DFT results

LaPb3 [Pm-3m] | r²SCAN+D3(BJ) | average DOS within approximately ±0.2 eV of the Fermi level: 0.630 states/eV per atom
LiBaAs [P63/mmc] | DFT (LDA) | computed lowest direct bandgap: 0.732 eV
Sb2GaP2As [I-4m2] | DFT-PBEsol | formation enthalpy: 0.15 eV/atom
alpha-Sn [Fd-3m], +1% biaxial strain in the (001) plane, other dimensions held | PBEsol+D3(BJ) | average DOS within approximately ±0.2 eV of the Fermi level: 0.075 states/eV per atom
rubidium arsenide (Rb3As) [P6_3/mmc] | DFT-PBE (remark: doubtful) | average DOS within approximately ±0.2 eV of the Fermi level: 0.075 states/eV per atom
GaAlNP [Pmm2] | rSCAN (remark: doubtful) | average DOS within approximately ±0.2 eV of the Fermi level: 0.015 states/eV per atom
Mg3BiSb [C2/m] | DFT-PBE | mean atomic volume: 27.5 Å³/atom
B2 YIr | PET-OMAD-S (machine-learned potential) | mean atomic volume: 19.4 Å³/atom [experiment: volume 19.65 Å³/atom (diffraction)]
HfPd2In [Fm-3m] | DFT-PBEsol (remark: without LO-TO splitting) | highest phonon wavenumber at q = 0 (without LO–TO splitting): 157 cm⁻¹
NbW3 [Fm-3m] | DFT-PBEsol | bulk modulus: 291 GPa
AlB2-type MgB2 [P6/mmm] | DFT-r2SCAN | (ρλ)_ab: 8.631 10⁻¹⁶ Ω m² | ρλ figure of merit for c-axis transport: 11.09 10⁻¹⁶ Ω m²
CuRu3 [P4/mmm] | SevenNet-l3i5 (machine-learned potential) | lowest zone-centre optic mode frequency (negative when imaginary): 105.5 cm⁻¹
Lu3InP [Pm-3m] | DFT-PBEsol | formation enthalpy: -0.67 eV/atom
sphalerite-type cadmium telluride, biaxial ε∥ = -2%, (001) plane | Stillinger-Weber (force field) | lowest zone-centre optic mode frequency (negative when imaginary): 171.1 cm⁻¹
Li2AuSn [F-43m] | DFT-r2SCAN | computed energy band gap: 0.00 eV
delafossite copper gallium oxide | DFT-r2SCAN | formation enthalpy: -1.54 eV/atom
ε-TiH2 [I4/mmm], +2.25% shear strain between [001] and [110] | DFT-PBEsol (remark: without LO-TO splitting) | highest phonon wavenumber at q = 0 (without LO–TO splitting): 1371 cm⁻¹
CsK2P [Fm-3m] | DFT-PBEsol | formation enthalpy: -0.18 eV/atom
otavite (cadmium carbonate) [R-3c] | PET-OMAD-S (machine-learned potential) | average κL at 300 K: 3.802 W/(m·K) | phonon thermal conductivity κph in the plane normal to c at 300 K: 3.870 W/(m·K) | c-axis κ_lat at 300 K: 3.666 W/(m·K) | isotropic average of the lattice thermal conductivity tensor at 300 K in the absence of isotopic disorder: 3.841 W/(m·K)
rutile iridium dioxide, biaxial ε∥ = -2.4%, (001) plane | BLYP | mean atomic volume: 11.0 Å³/atom [experiment: unstrained IrO2 (P42/mnm): volume 10.68 Å³/atom (diffraction)]
YTiSn [P4/nmm] | DFT-r2SCAN | formation enthalpy: -0.62 eV/atom
InBPSb [R3m] | PET-OMat-S (machine-learned potential) | elastic stiffness c44: 34.12 GPa | polycrystalline Poisson's ratio ν (Hill average): 0.244 | hardness (Vickers, empirical estimate): 6.348 GPa | longitudinal wave velocity of the polycrystalline aggregate: 4.893 km s⁻¹ | S-wave velocity of the polycrystalline material: 2.848 km s⁻¹ | elastic-constant Debye temperature TD: 334.2 K
MgAgP [F-43m] | PET-OMAD-S (machine-learned potential) | elastic stiffness c11: 68.61 GPa | elastic stiffness c12: 82.06 GPa | elastic stiffness c44: 22.33 GPa
CaF2-type cobalt disilicide, under 5 GPa | vdW-DF-cx | average DOS within approximately ±0.2 eV of the Fermi level: 0.338 states/eV per atom | ⟨vF⟩: 7.548 10⁵ m/s
delafossite silver indium oxide [R-3m], under 5 GPa | DFT-PBEsol | computed energy band gap: 0.33 eV [experiment: AgInO2 (3-layer polytype, R-3m) at ambient pressure: band gap 2.05 eV (powder, diffuse reflectance)]
osmium monosilicide (OsSi) [Pm-3m] | optB88-vdW | average DOS within approximately ±0.2 eV of the Fermi level: 0.157 states/eV per atom | ⟨vF⟩: 9.043 10⁵ m/s
zinc-blende InP [F-43m] | mBJ | computed energy band gap: 1.62 eV [experiment: band gap 1.35 eV (cubic (-43m))]
B2 CoAl [Pm-3m], at 6 GPa | DFT-PBEsol | average DOS within approximately ±0.2 eV of the Fermi level: 0.377 states/eV per atom | ⟨vF⟩: 3.032 10⁵ m/s | isotropic shear modulus μ (Hill approximation): 130.6 GPa | aggregate Young's modulus Y (VRH): 326.9 GPa | elastic stiffness c11: 338.9 GPa | elastic stiffness c12: 160.2 GPa [experiment: CoAl (B2, Pm-3m) at ambient pressure: Young's modulus 294 GPa]
ScGaN2 [P3m1], biaxial ε∥ = -1%, (0001) plane | DFT-PBE | me*: 0.22 m_e
Mg3Sb2 [P-3m1], at 3 GPa | DFT (LDA) (remark: without LO-TO splitting) | highest phonon wavenumber at q = 0 (without LO–TO splitting): 265 cm⁻¹
W2BSi [P-6m2] | DFT-PBEsol | elastic stiffness c13: 199.7 GPa | elastic stiffness c33: 496.5 GPa | elastic stiffness c44: 204.8 GPa | direction-averaged Drude plasma frequency: 4.798 eV | basal-plane Drude plasma energy ħω_p: 4.404 eV | c-axis unscreened plasma energy: 5.501 eV
RuO2 [P42/mnm] | DFT-PBE | mean atomic volume: 10.6 Å³/atom [experiment: volume 10.46 Å³/atom (diffraction)]